First-principles data

Q: What does HSE06@PBE give for sphalerite-type CdTe (+0.5% equibiaxial strain in (001))?
A: The theoretical band gap is 1.42 eV.
As measured, unstrained CdTe (F-43m) has a band gap of 1.5 eV (bulk).

Q: What does PBEsol give for the strontium molybdenum tungsten oxide Sr<sub>2</sub>MoWO<sub>8</sub> in No. 82?
A: The energy of formation is -2.68 eV/atom.

Q: What does PET-OMAD-S (machine-learned potential) give for Cu3Sn in Pm-3m?
A: The bulk modulus is 113 GPa.
In experiments on Cu3Sn (Pmmn), the bulk modulus is 113.8 GPa (ultrasonic pulse-echo).

Q: What does r2SCAN give for α-Ta2C in P-3m1 (-3.6% biaxial strain in the (0001) plane)?
A: The volume is 13.1 Å³/atom.
Experimentally, unstrained Ta2C (P-3m1) has a volume of 13.77 Å³/atom (293 K, diffraction).

Task: estimate the PET-OMAD-S (machine-learned potential) result for InSb-I.
Answer: Vickers hardness (empirical estimate) 3.538 GPa, longitudinal speed of sound in a polycrystal 3.751 km/s, transverse speed of sound in a polycrystal 2.031 km/s and elastic Debye temperature 207.1 K
Experiment gives it a microindentation hardness of 220 kgf/mm², a longitudinal speed of sound of 3.7 km/s, a transverse speed of sound of 1.91 km/s (293 K) and a Debye temperature of 203 K (zincblende, 300 K).

Q: What does PBEsol give for cristobalite-type BAsO<sub>4</sub> in No. 82 (at 6 GPa)?
A: The bulk modulus is 74 GPa.
In experiments on BAsO4 (I-4), the bulk modulus is 49 GPa (powder, high-pressure X-ray diffraction).

Task: estimate the MACE-MPA-0 (machine-learned potential) result for WV2 in Fd-3m.
Answer: shear modulus (Hill average) 100.7 GPa, Young's modulus (Hill average) 262.0 GPa, elastic constant C11 341.0 GPa, elastic constant C12 158.7 GPa, elastic constant C44 107.6 GPa and Poisson's ratio (Hill average) 0.301

Task: estimate the PBE result for wurtzite ZnS in No. 186 (under uniaxial strain of -1% in the [0001] direction).
Answer: mean electron mass 0.17 m_e
When unstrained ZnS (P63mc) is measured, the electron mass is 0.28 m_e (experimental value quoted from Madelung's 1992 compilation).

Q: What does r2SCAN give for the cesium gold telluride CsAu<sub>3</sub>Te<sub>2</sub> in No. 164?
A: The energy of formation is -0.46 eV/atom.

Q: What does PBEsol give for TaTiGe2Si2 in F222 (on the lattice of HfTiGe2Si2)?
A: The density of states within about 0.2 eV of the Fermi level is 0.318 states/eV per atom, the Drude plasma energy (mean over directions) is 4.235 eV and the resistivity times mean free path, ρλ (mean over directions) is 18.90 10⁻¹⁶ Ω m².

Q: What does PBEsol give for ordered Zn<sub>0.5</sub>Hg<sub>0.5</sub>Se in No. 115?
A: The shear modulus (Hill average) is 19.60 GPa, the Young's modulus (Hill average) is 52.79 GPa, the highest zone-centre vibration of the computed cell is 202.2 cm⁻¹, the energy of mixing from ZnSe and HgSe in the F-43m structure is 17.18 meV/atom, the Poisson's ratio (Hill average) is 0.347 and the longitudinal speed of sound in a polycrystal is 3.480 km/s.

Q: What does r2SCAN give for β-SrCN<sub>2</sub>?
A: The volume is 17.2 Å³/atom.
In experiments on it, the volume is 17.12 Å³/atom (293 K, diffraction).

Task: estimate the PET-OMAD-S (machine-learned potential) result for L12 CuPt3 in Pm-3m.
Answer: volume 14.2 Å³/atom

Task: estimate the PBEsol result for ordered W<sub>0.5</sub>Mo<sub>0.5</sub>N in No. 156.
Answer: elastic Debye temperature 393.8 K

Task: estimate the PBE result for TiSiC2 in P-4m2 (remark: doubtful: it includes the strain energy of another functional's geometry).
Answer: energy of formation -0.07 eV/atom

Q: What does PET-OMat-S+D3(BJ) (machine-learned potential) give for AlInN2 in R-3m?
A: The energy of formation is -0.50 eV/atom.

Q: What does MACE-MPA-0 (machine-learned potential) give for TaPt<sub>2</sub>Al intermetallic in No. 123 (remark: without LO-TO splitting)?
A: The top optical phonon is 282 cm-1.

Q: What does SCAN give for ZrSiC<sub>2</sub> in No. 160?
A: The theoretical smallest direct gap is 1.299 eV.

Q: What does GW (G₀W₀@LDA) give for rock-salt RbCl in Fm-3m (at 2 GPa)?
A: The theoretical band gap is 8.10 eV.
Experimentally, RbCl (NaCl type, Fm-3m) at ambient pressure has a band gap of 8.2 eV.

Task: estimate the PBEsol+D3(BJ) result for hexagonal Na<sub>3</sub>P (+2% equibiaxial strain in (0001)).
Answer: volume 22.3 Å³/atom
Experiment gives unstrained Na3P (P63/mmc) a volume of 23.32 Å³/atom (165 K, diffraction).

Q: What does AM05 give for hcp Sc in No. 194?
A: The density of states within about 0.2 eV of the Fermi level is 1.965 states/eV per atom and the mean Fermi velocity is 2.326 10⁵ m/s.

Q: What does Stillinger-Weber (force field) give for wurtzite CdS (at 4.5 GPa)?
A: The volume is 23.2 Å³/atom.
As measured, CdS (P63mc) at ambient pressure has a volume of 25.12 Å³/atom (diffraction).

Q: What does SCAN give for BAl<sub>2</sub>P<sub>2</sub>As in No. 119?
A: The volume is 18.0 Å³/atom.

Task: estimate the PBE result for Nb<sub>2</sub>SiAs in No. 194.
Answer: volume 17.7 Å³/atom

Q: What does PBEsol give for ZnO in Cmc21?
A: The volume is 11.9 Å³/atom.
Experimentally, ZnO (P63mc) has a volume of 11.80 Å³/atom (diffraction).

Q: What does PW91 give for NaCl-type ScS?
A: The theoretical band gap is 0.00 eV.
Measurements on it find a band gap of 0 eV (metallic, no gap).

Task: estimate the PBEsol result for the potassium antimonide K<sub>3</sub>Sb in No. 194 (remark: doubtful).
Answer: lattice constant c 10.68 Å
In the lab, it shows a = 6.03, c = 10.69 Å (α).

Task: estimate the PET-OMat-S (machine-learned potential) result for Pb<sub>2</sub>SnS<sub>2</sub>Se in No. 139.
Answer: bulk modulus 49 GPa

Task: estimate the PBE result for NiPtAl intermetallic in No. 107.
Answer: density of states within about 0.2 eV of the Fermi level 0.435 states/eV per atom and mean Fermi velocity 5.226 10⁵ m/s

Task: estimate the r2SCAN result for the palladium platinum germanide PdPtGe in No. 119.
Answer: theoretical band gap 0.00 eV

Q: What does HSE06@PBE give for BAl2PAs2 in P3m1?
A: The theoretical smallest direct gap is 1.401 eV.

Q: What does PBEsol give for the strontium copper silicide SrCu<sub>2</sub>Si<sub>2</sub> in No. 139 (remark: without LO-TO splitting)?
A: The top optical phonon is 346 cm-1.